Task: estimate the GGA-PBEsol result for a Ge_Al center in AlGa₂ScO₆ in R3 (1 in 4).
Answer: length of lattice vector a 5.047 Å, c lattice constant 13.64 Å, mean distance between the dopant and its 6 nearest neighbours 2.015 Å and per-atom volume change ΔV/V0 2.150 %

Task: estimate the GGA-PBEsol result for an Au_Pt center (site 1 of 2) in PdPt₄Co₅ in P4/mmm (25% Au).
Answer: length of lattice vector a 2.661 Å, c lattice constant 18.43 Å, mean distance between the dopant and its 12 nearest neighbours 2.688 Å and per-atom volume change ΔV/V0 1.444 %

Task: estimate the GGA-PBE result for O substituting for N (next to 3 Hf and 3 Ti) in HfTi2N3 in P-3m1 (1 in 12).
Answer: length of lattice vector a 3.097 Å, c lattice constant 7.494 Å, mean distance between the dopant and its 6 nearest neighbours 2.271 Å and per-atom volume change ΔV/V0 0.289 %

Task: estimate the GGA-PBEsol result for Cd substituting for Al (4-fold site) in PtZnGa2Al2 in R3m (25% Cd).
Answer: length of lattice vector a 4.199 Å, c lattice constant 20.95 Å, mean distance between the dopant and its 4 nearest neighbours 2.654 Å and per-atom volume change ΔV/V0 2.798 %

Q: What does GGA-PBEsol give for rock salt potassium fluoride?
A: The length of lattice vector a is 5.291 Å, the ρ is 2.605 g cm⁻³, the average nearest-neighbor distance is 2.645 Å and the shortest interatomic distance d_min is 2.645 Å.
In experiments on it, a = 5.347 Å (298 K) and the density is 2.48 g/cm³ (cubic, 298 K).

Task: estimate the GGA-PBEsol result for a Ge_Si center in titanium monosilicide in Cmmm (under +1.2% of biaxial strain in the (100) plane, 6.25% Ge).
Answer: length of lattice vector a 3.582 Å, b 4.176 Å, c lattice constant 3.831 Å, mean distance between the dopant and its 12 nearest neighbours 2.764 Å and per-atom volume change ΔV/V0 0.297 %

Task: estimate the GGA-PBEsol result for Bi substituting for La in orthorhombic LaScO3 in Pnma (1 in 8).
Answer: length of lattice vector a 5.772 Å, b 8.040 Å, c lattice constant 5.626 Å, mean distance between the dopant and its 8 nearest neighbours 2.626 Å and per-atom volume change ΔV/V0 -0.086 %

Q: What does r2SCAN+D3(BJ) give for a Sb_Te center (site 8 of 8) in SnMo₂WTe₈ in Pm (1 in 16)?
A: The length of lattice vector a is 6.383 Å, the b is 3.555 Å, the c lattice constant is 13.98 Å, the mean distance between the dopant and its 3 nearest neighbours is 2.789 Å and the per-atom volume change ΔV/V0 is -1.425 %.

Task: estimate the GGA-PBE result for Ge₅Si₇ in P3m1.
Answer: length of lattice vector a 3.954 Å and c lattice constant 19.34 Å

Task: estimate the r²SCAN result for Cd substituting for In in chalcopyrite CuInSe2 in I-42d (1 in 8).
Answer: length of lattice vector a 5.785 Å, c lattice constant 11.72 Å, mean distance between the dopant and its 4 nearest neighbours 2.642 Å and per-atom volume change ΔV/V0 -0.288 %

Task: estimate the GGA-PBEsol result for a N_C center (next to 4 Ta) in TaSiC₂ in P3m1 (1 in 16).
Answer: length of lattice vector a 3.200 Å, c lattice constant 10.90 Å, mean distance between the dopant and its 4 nearest neighbours 2.018 Å and per-atom volume change ΔV/V0 -0.661 %

Task: estimate the PBE+D3(BJ) result for Cd substituting for In in InS in P63/mmc (1 in 16).
Answer: length of lattice vector a 3.890 Å, c lattice constant 15.93 Å, mean distance between the dopant and its 4 nearest neighbours 2.586 Å and per-atom volume change ΔV/V0 -0.545 %

Task: estimate the r²SCAN result for an Au_Zn center (site 5 of 6) in ordered Hg₀.₂₅Zn₀.₇₅S in P3m1 (5.56% Au).
Answer: length of lattice vector a 3.880 Å, c lattice constant 25.91 Å, mean distance between the dopant and its 4 nearest neighbours 2.475 Å and per-atom volume change ΔV/V0 0.313 %

Q: What does GGA-PBEsol give for a Fe_Ir center in rutile iridium oxide (1 in 8)?
A: The length of lattice vector a is 4.462 Å, the c lattice constant is 3.128 Å, the mean distance between the dopant and its 6 nearest neighbours is 1.911 Å and the per-atom volume change ΔV/V0 is -2.165 %.

Q: What does GGA-PBE give for MnNiAl2 in P4/mmm?
A: The length of lattice vector a is 2.800 Å, the c lattice constant is 6.426 Å, the ρ is 5.524 g cm⁻³, the average nearest-neighbor distance is 2.526 Å and the shortest interatomic distance d_min is 2.502 Å.

Task: estimate the GGA-PBEsol result for MgNb2O5 in Cmcm.
Answer: length of lattice vector a 3.709 Å, b 10.85 Å, c lattice constant 9.779 Å, ρ 4.898 g cm⁻³, average nearest-neighbor distance 1.959 Å and shortest interatomic distance d_min 1.947 Å

Q: What does GGA-PBEsol give for InBP₂ in R3m?
A: The length of lattice vector a is 3.628 Å, the c lattice constant is 18.80 Å, the ρ is 4.360 g cm⁻³, the average nearest-neighbor distance is 2.118 Å and the shortest interatomic distance d_min is 1.933 Å.

Task: estimate the GGA-PBE result for ordered Ge₁.₅Si₁.₅N₄ in Pm.
Answer: length of lattice vector a 7.866 Å, b 3.014 Å, c lattice constant 7.896 Å, ρ 4.230 g cm⁻³, average nearest-neighbor distance 1.771 Å and angle between the a and c axes of the conventional cell 119.7 degrees

Task: estimate the GGA-PBE result for VTa₂N₃ in P3.
Answer: length of lattice vector a 5.140 Å and c lattice constant 5.715 Å

Task: estimate the GGA-PBEsol result for a N_O center (site 4 of 6) in ordered In₀.₅Al₁.₅O₃ in Cm (16.7% N).
Answer: length of lattice vector a 12.64 Å, b 3.015 Å, c lattice constant 5.823 Å, mean distance between the dopant and its 4 nearest neighbours 2.066 Å and per-atom volume change ΔV/V0 2.109 %

Task: estimate the GGA-PBEsol result for an Ag_Ru center in AlRu₂Ti in P4/mmm (6.25% Ag).
Answer: length of lattice vector a 3.027 Å, c lattice constant 6.015 Å, mean distance between the dopant and its 8 nearest neighbours 2.694 Å and per-atom volume change ΔV/V0 0.834 %

Task: estimate the r²SCAN result for dolomite-type BaB₂TiO₆.
Answer: length of lattice vector a 5.044 Å and c lattice constant 16.40 Å
As measured, BaB2TiO6 (R-3) has a = 5.026, c = 16.397 Å (single crystal, single-crystal X-ray diffraction).

Task: estimate the DFT-LDA result for a sheet of Sb2S3.
Answer: length of lattice vector a 3.788 Å, b 10.63 Å, average nearest-neighbor distance 2.505 Å, distance between the outermost atomic planes 4.936 Å and average distance d_avg from S to the 3 nearest atoms 2.668 Å

Task: estimate the GGA-PBEsol result for a N_S center (next to 1 Hf and 2 Sn) in ordered Hf₀.₅Ti₀.₅SnS₄ in C2/m (6.25% N).
Answer: length of lattice vector a 12.45 Å, b 7.175 Å, c lattice constant 6.915 Å, mean distance between the dopant and its 3 nearest neighbours 2.091 Å and per-atom volume change ΔV/V0 -3.008 %